How well do first-principles methods describe ScFe6Ga6 (Immm)?

Volume. Calculations give 13.89 Å³/atom with GGA-PBE, 13.84 Å³/atom with r²SCAN, 12.77 Å³/atom with LDA and 13.92 Å³/atom with PET-OMat-S (machine-learned potential). Experiment gives 13.99 Å³/atom (diffraction).